Computed values

PBEsol predicts that a Sc_{Ti} center in tetragonal TiVFe2 (P4/mmm, tetragonal) (biaxial ε_∥ = +1% on (001), 12.5% Sc) has a lattice constant a of 2.893 Å, a lattice constant c of 5.775 Å, a mean distance from the doped site to its 8 nearest neighbours of 2.597 Å and a change in volume per atom of 0.675 %.
AM05 predicts that trigonal HfZr2N3 (P-3m1, trigonal) has a density of states within about 0.4 eV of the Fermi level of 0.309 states/eV per atom.
PBE gives Hf substituting for Zr (site 1 of 2) in Zr3WRu2Si3 (Amm2) (11.1% Hf) a density of states within about 0.4 eV of the Fermi level of 0.383 states/eV per atom.
LAK predicts that CoPd3Si8 (Pmmm) has a calculated band gap of 0.00 eV.
PBE predicts that the (110) face of B2 HfCo (11.2 Å thick film) (remark: doubtful) has a density of states within about 0.2 eV of the Fermi level of 0.813 states/eV per atom, a largest spin moment on one atom of 0.001 μB and a spin polarisation near the Fermi level of 18.99 %.
PBE0@PBE gives a sheet of 1T-HfSe2 (P-3m1) (2 layers) a calculated band gap of 1.87 eV. As measured, bulk HfSe2 (P-3m1) has a band gap of 1.24 eV (300 K, transmittance and thermoreflectance).
HSE06@PBE gives a Li_{Na} center in tetragonal NaLuO2 (I4_1/amd, tetragonal) (substituted fraction x = 1/8) a calculated widest gap near the Fermi level of 5.912 eV and a calculated gap between filled and empty levels of 5.912 eV.
PBE gives the (11-20) face of hexagonal ZrTaN2 (P-6m2, hexagonal) (6.1 Å thick film) a mean distance to the nearest neighbour of 2.096 Å, a distance between the film's outermost nuclei of 4.607 Å and a shortest distance between two atoms of 1.999 Å.
PBEsol gives B27 FeB a net moment of 0.56 μB/atom. Measurements on it find a saturation moment per atom of 0.56 μB (FeB type, bulk magnetic measurements).
PW91 gives a neutral V_{N} center (site 1 of 8) in monoclinic ordered Si0.5Ge2.5N4 (Pm, monoclinic) (28 atoms/cell) (remark: doubtful) a net spin moment of the cell of 0.263 μB and a largest spin moment on one atom of 0.055 μB.
PET-OMat-S (machine-learned potential) predicts that monoclinic Ta2CrWN4 (Pm, monoclinic) has an energy of mixing from TaWN2 and TaCrN2 in the P-6m2 structure of -19.73 meV/atom.
PBE predicts that the (311) face of fluorite-type SrF2 (13.9 Å thick film) (remark: doubtful: the cell's symmetry or starting geometry may have kept it from a lower structure) has an electron affinity of 1.48 eV.
r2SCAN predicts that an O_{N} center (site 5 of 8) in monoclinic ordered Si2.5Ge0.5N4 (Pm, monoclinic) (substituted fraction x = 1/16) has a lattice constant a of 7.675 Å, a lattice constant b of 2.952 Å, a lattice constant c of 7.709 Å, a mean distance from the doped site to its 3 nearest neighbours of 1.803 Å and a change in volume per atom of 1.175 %.
PBE predicts that orthorhombic Ag2Tl2AsCl (Pmn2_1, orthorhombic) has a volume of 29.1 Å³/atom.
HSE06@PBE gives the (110) face of tetragonal Ba3ZnP2S (P4/mmm, tetragonal) (9.9 Å thick film) an electron affinity of 2.65 eV.
LDA gives a neutral Si_{Ge} center (site 2 of 2) in monoclinic GeSi6 (Cm, monoclinic) (42-atom simulation cell, Si-rich chemical potentials) (remark: doubtful: it includes the strain energy of another functional's geometry) a defect formation energy of 0.03 eV.